Calculated properties

Compound  Space group  System  Method  Volume [Å³ per atom]  experimental value
CuGeO₄V  #63  -  PBE+U  11.3  -
Ge₃Pt₇Si₅V  #6  -  DFT-PBE  15.9  -
Mo₃ReSe₈  #25  -  r2SCAN+rVV10  20.6  -
chromium nitride  #187  (112̄0) biaxial strain, ε = +2.4%  AM05  8.1  unstrained CrN (Fm-3m): volume = 8.92 Å³/atom (diffraction)